{"formula": "tetragonal Pb₂ZrTiO₆", "sg": "No. 99", "case": "Sb atom occupying a Pb lattice site (site 2 of 2), 1-in-6 replacement", "xc": "LDA", "calculated width of the largest electronic gap close to EF [eV]": 1.764, "calculated energy separation between the highest filled and lowest empty states [eV]": 0.000}
{"formula": "CoPt2NiSi2", "sg": "R3m", "case": "(11-20) surface, 7.7 Å film", "xc": "PET-OMat-S (machine-learned potential)", "specific surface energy [J m-2]": 1.78}
{"formula": "Hf3S5Se", "sg": "R3", "case": "sheet, 1 layer", "observed": "bulk Hf3S5Se (alloy, P-3m1): band gap 1.73 eV (300 K, optical absorption edge)", "xc": "PBE+D3(BJ)", "calculated energy band gap [eV]": 1.07}
{"formula": "tetragonal FeGa₂Te₄", "sg": "No. 111", "case": "neutral Ga-site vacancy, 28-atom cell, μi = μi(pure element)", "xc": "PET-OMat-S (machine-learned potential)", "remark": "not the ground state", "ΔEf [eV]": 1.41}
{"formula": "rock salt ZnO", "observed": "ZnO (P63mc): volume 11.90 Å³/atom (298 K, diffraction)", "xc": "PBEsol", "volume [A^3/atom]": 9.7}
{"formula": "hexagonal InS", "sg": "No. 194", "observed": "InS (Pnnm): smallest direct gap 2.45 eV (single crystal, 290 K, electroreflectance)", "xc": "HSE06@PBE", "calculated Eg (direct) [eV]": 1.487}
{"formula": "monoclinic MgPb₄SnS₆", "sg": "No. 10", "xc": "PBE", "volume [A^3/atom]": 25.2}
{"formula": "tetragonal Sr₂HfRuO₆", "sg": "No. 87", "xc": "r2SCAN", "mean density of states in a window of roughly ±0.4 eV centred on EF [states/eV per atom]": 0.248, "electron spin polarization in an energy window around EF [%]": -99.35, "largest on-site spin moment [μB]": 1.453}
{"formula": "3R-CaSi2", "sg": "R-3m", "case": "(10-11) surface, 19.4 Å film", "xc": "r2SCAN", "remark": "doubtful: it includes the strain energy of another functional's geometry", "specific surface energy [J m-2]": 1.04}
{"formula": "orthorhombic Ba₂CdAs₂", "sg": "No. 36", "case": "(100) facet, film thickness 9.1 Å", "xc": "PBE", "remark": "doubtful: it includes the strain energy of another functional's geometry", "specific surface energy [J m-2]": 0.71}
{"formula": "rhombohedral La₄Ti₃O₁₂", "sg": "No. 148", "case": "Zr atom occupying a La lattice site (6-fold site), 1-in-8 replacement", "xc": "HSE06+D3(BJ)", "remark": "doubtful: the step to a band edge, which was taken from another method's bands, may not hold here", "calculated energy separation between the highest filled and lowest empty states [eV]": 0.000}
{"formula": "monoclinic ScAlN₂", "sg": "No. 8", "xc": "PBEsol", "volume [A^3/atom]": 12.3}
{"formula": "tetragonal Cs₂Au₂I₅Cl", "sg": "No. 107", "xc": "PBE", "volume [A^3/atom]": 43.2}
{"formula": "rhombohedral InGaAsSb", "sg": "No. 160", "case": "neutral Sb-site vacancy, 28-atom host supercell", "xc": "PBE", "mean outward NN displacement Δr around the defect [Å]": -0.134, "displacement d_max of the most displaced host atom [Å]": 0.893}
{"formula": "Y6ScAlN8", "sg": "C2/m", "case": "C substituting for N (site 3 of 4), 6.25% C", "xc": "PBEsol", "net spin magnetization integrated over the cell [μB]": 1.041, "largest on-site spin moment [μB]": 0.259}
{"formula": "Fe2Ni3", "sg": "C2/m", "case": "(100) surface, 10.8 Å film", "xc": "PBEsol", "mean density of states in a window of roughly ±0.2 eV centred on EF [states/eV per atom]": 1.065, "electron spin polarization in an energy window around EF [%]": -69.95, "largest on-site spin moment [μB]": 2.870}
{"formula": "monoclinic Cd₃STe₂", "sg": "No. 8", "xc": "r2SCAN", "a-axis lattice constant [Å]": 19.43, "unit-cell edge length b [Å]": 4.483, "lattice parameter c [Å]": 8.987, "theoretical density [g/cm3]": 5.448, "mean nearest-neighbour distance [Å]": 2.669, "lattice parameter β (conventional cell) [°]": 103.4}
{"formula": "NiSb2Te4", "sg": "R-3m", "xc": "rev-vdW-DF2", "calculated energy band gap [eV]": 0.00}
{"formula": "rhombohedral GeSi₄", "sg": "No. 166", "case": "Ga atom occupying a Si lattice site (site 1 of 4), 12.5% Ga doping", "xc": "PBEsol", "a-axis lattice constant [Å]": 3.875, "lattice parameter c [Å]": 48.42, "doped-site bond distance d_avg, averaged over the 4 nearest neighbours [Å]": 2.451, "relative change in mean atomic volume [%]": 1.742}
{"formula": "trigonal KTlCl₂", "sg": "No. 164", "case": "(10-10) facet, film thickness 3.7 Å", "xc": "LDA", "calculated energy band gap [eV]": 3.26}
{"formula": "rhombohedral Al₂PSb", "sg": "No. 160", "xc": "PBE", "volume [A^3/atom]": 25.2}
{"formula": "AgNO2", "sg": "Imm2", "observed": "volume 14.10 Å³/atom (diffraction)", "xc": "PET-OMAD-S+D3(BJ) (machine-learned potential)", "volume [A^3/atom]": 12.5}
{"formula": "hexagonal TiMoTe₄", "sg": "No. 187", "xc": "optB86b-vdW", "mean density of states in a window of roughly ±0.4 eV centred on EF [states/eV per atom]": 0.433}
{"formula": "monoclinic In₂GaAs₃", "sg": "No. 8", "case": "neutral In-site vacancy (site 3 of 4), 36-atom cell, μi = μi(pure element)", "xc": "vdW-DF", "remark": "doubtful: it includes the strain energy of another functional's geometry", "ΔEf [eV]": 2.21}
{"formula": "cubic AlSb", "sg": "No. 216", "case": "(110) facet, film thickness 13.1 Å", "xc": "vdW-DF-C09", "remark": "doubtful: it includes the strain energy of another functional's geometry", "specific surface energy [J m-2]": 0.77}
{"formula": "orthorhombic Cd₅SSe₄", "sg": "No. 44", "case": "Br atom occupying a Se lattice site (site 1 of 2), 25% Br doping", "xc": "revTPSS", "calculated width of the largest electronic gap close to EF [eV]": 0.502, "calculated energy separation between the highest filled and lowest empty states [eV]": 0.000}
{"formula": "K2NiF4-type Sr₂CrO₄", "xc": "PBE", "mean density of states in a window of roughly ±0.2 eV centred on EF [states/eV per atom]": 0.399, "electron spin polarization in an energy window around EF [%]": 98.42, "largest on-site spin moment [μB]": 1.852}
{"formula": "HfTiC", "sg": "Cmmm", "xc": "r2SCAN", "mean density of states in a window of roughly ±0.2 eV centred on EF [states/eV per atom]": 0.535}
{"formula": "Na6AsPS8", "sg": "P-4", "case": "neutral As-on-S antisite (next to 1 P), 32-atom cell, from the pure elements", "xc": "PBEsol", "ΔEf [eV]": 2.46}
{"formula": "sulvanite-type Cu₃VSe₄", "case": "Cl atom occupying a Se lattice site, 1-in-16 replacement", "xc": "r²SCAN+rVV10", "net spin magnetization integrated over the cell [μB]": 1, "largest on-site spin moment [μB]": 1.170}
{"formula": "TiTaSi4", "sg": "F222", "case": "(110) surface, 8.3 Å film", "xc": "RPBE", "remark": "doubtful: it includes the strain energy of another functional's geometry", "specific surface energy [J m-2]": 2.24}
{"formula": "orthorhombic PdSn₄", "sg": "No. 68", "xc": "vdW-DF-cx", "mean density of states in a window of roughly ±0.2 eV centred on EF [states/eV per atom]": 0.315}